Calculated properties

In experiments on Sb (R-3m), the highest zone-centre phonon is 150.1 cm⁻¹ (rhombohedral beta-antimony, Raman microscopy). rhombohedral Sb (R-3m) was studied in DFT-PBE (remark: without LO-TO splitting), where its top zone-centre optical mode equals 152 cm^-1.
Within SevenNet-l3i5 (machine-learned potential), Pb3HfZr2O9 (P3m1) (remark: without LO-TO splitting) is found to have a top zone-centre optical mode of 751 cm^-1.
Within DFT-PBE, δ2-MoN (remark: without LO-TO splitting) is found to have a top zone-centre optical mode of 553 cm^-1.
Within SevenNet-0 (machine-learned potential), tetragonal strontium calcium lead oxide SrCaPb2O6 (P4/mmm) (remark: without LO-TO splitting) is found to have a top zone-centre optical mode of 641 cm^-1.
rhombohedral GaAlAsSb (R3m) was studied in MACE-MPA-0 (machine-learned potential) (remark: without LO-TO splitting), where its top zone-centre optical mode equals 305 cm^-1.
Within MACE-MPA-0 (machine-learned potential), trigonal Mo2CuCo intermetallic (P3m1) (remark: without LO-TO splitting) is found to have a top zone-centre optical mode of 195 cm^-1.
SnC (P-6m2) was studied in rev-vdW-DF2 (remark: without LO-TO splitting), where its top zone-centre optical mode equals 705 cm^-1.
Within PET-OMAD-S (machine-learned potential), Cs2Ba2Cl5Br (Cmmm) (remark: without LO-TO splitting) is found to have a top zone-centre optical mode of 225 cm^-1.
When unstrained WS2 (P63/mmc) is measured, the highest zone-centre phonon is 438.3 cm⁻¹ (powder, 300 K, infrared reflectance). hexagonal tungsten sulfide WS2 (P63/mmc) (+1.2% biaxial strain in the (0001) plane) was studied in GFN1-xTB (tight binding) (remark: without LO-TO splitting), where its top zone-centre optical mode equals 442 cm^-1.
Within PET-MAD-S 1.6+D3(BJ) (machine-learned potential), trigonal Al4Se3S (P3m1) (remark: without LO-TO splitting) is found to have a top zone-centre optical mode of 451 cm^-1.
orthorhombic hafnium tungsten oxide HfWO5 (Pmma) (at 5 GPa) was studied in DFT-PBEsol (remark: without LO-TO splitting), where its top zone-centre optical mode equals 992 cm^-1.
B2 CoAl (Pm-3m) was studied in DFT-PBEsol (remark: without LO-TO splitting), where its top zone-centre optical mode equals 341 cm^-1.
tetragonal Ge2SeTe (P4/mmm) (at 2 GPa) was studied in DFT-r2SCAN (remark: without LO-TO splitting), where its top zone-centre optical mode equals 95 cm^-1.
Within PET-MAD-S 1.6 (machine-learned potential), CuAu-ordered GaAlN2 (P-4m2) (remark: without LO-TO splitting) is found to have a top zone-centre optical mode of 697 cm^-1.
Within DFT (LDA), K5AgTe3 (P-62m) (remark: without LO-TO splitting) is found to have a top zone-centre optical mode of 159 cm^-1.
Experimentally, InN (F-43m) has a highest zone-centre phonon of 457 cm⁻¹ (film, Raman scattering). Within PET-OMat-S (machine-learned potential), cubic indium nitride InN (F-43m) (remark: without LO-TO splitting) is found to have a top zone-centre optical mode of 434 cm^-1.
Ti4CoIr3Sb4 (P-43m) was studied in DFT-PBEsol (remark: without LO-TO splitting), where its top zone-centre optical mode equals 292 cm^-1.
monoclinic titanium platinum nickel silicide Ti2PtNiSi4 (Pm) was studied in PET-OMat-S (machine-learned potential) (remark: without LO-TO splitting), where its top zone-centre optical mode equals 384 cm^-1.
Within MACE-MPA-0 (machine-learned potential), tetragonal strontium zirconium ruthenium oxide Sr3Zr2RuO9 (P4/mmm) (remark: without LO-TO splitting) is found to have a top zone-centre optical mode of 758 cm^-1.
Within GFN1-xTB (tight binding), SnSi4C5 (P3m1) (-1.2% biaxial strain in the (0001) plane) (remark: without LO-TO splitting) is found to have a top zone-centre optical mode of 877 cm^-1.
tetragonal niobium zirconium oxide NbZr3O8 (P-4m2) was studied in MACE-MPA-0 (machine-learned potential) (remark: without LO-TO splitting), where its top zone-centre optical mode equals 616 cm^-1.
Within MACE-MPA-0+D3(BJ) (machine-learned potential), trigonal H2Sb2ZrO6 (P-3m1) (remark: without LO-TO splitting) is found to have a top zone-centre optical mode of 1958 cm^-1.
Within CHGNet 0.3.0 (machine-learned potential), tetragonal bismuth ruthenium aluminum oxide Bi2RuAlO6 (P4/mmm) (remark: without LO-TO splitting) is found to have a top zone-centre optical mode of 761 cm^-1.
hexagonal Ni7AuIn4 intermetallic (P-6m2) was studied in MACE-MPA-0 (machine-learned potential) (remark: without LO-TO splitting), where its top zone-centre optical mode equals 227 cm^-1.
Experiment gives GaAs (P63mc) a highest zone-centre phonon of 267 cm⁻¹ (nanostructure, Raman scattering at room temperature). wurtzite GaAs was studied in GFN1-xTB (tight binding) (remark: without LO-TO splitting), where its top zone-centre optical mode equals 216 cm^-1.
monoclinic hafnium titanium tin sulfide HfTi2SnS8 (C2/m) was studied in PET-OMAD-S (machine-learned potential) (remark: without LO-TO splitting), where its top zone-centre optical mode equals 344 cm^-1.
Pd3Au2CuSn2 (Pmm2) was studied in MACE-MPA-0 (machine-learned potential) (remark: without LO-TO splitting), where its top zone-centre optical mode equals 158 cm^-1.
cubic BaSrHfPbO6 (F-43m) was studied in DFT-r2SCAN (remark: without LO-TO splitting), where its top zone-centre optical mode equals 787 cm^-1.
Within PET-OMat-S (machine-learned potential), Zn5HgSTe5 (Cm) (remark: without LO-TO splitting) is found to have a top zone-centre optical mode of 239 cm^-1.
orthorhombic BaSrAl8 intermetallic (Cmmm) (+0.8% uniaxial strain along [100]) was studied in DFT-PBE (remark: without LO-TO splitting), where its top zone-centre optical mode equals 350 cm^-1.
Within MACE-MPA-0 (machine-learned potential), cubic nickel titanium tin oxide Ni4TiSnO8 (F-43m) (remark: not the ground state; without LO-TO splitting) is found to have a top zone-centre optical mode of 649 cm^-1.
trigonal mercury zinc telluride HgZn3Te4 (P3m1) was studied in PBE+D3 (remark: without LO-TO splitting), where its top zone-centre optical mode equals 220 cm^-1.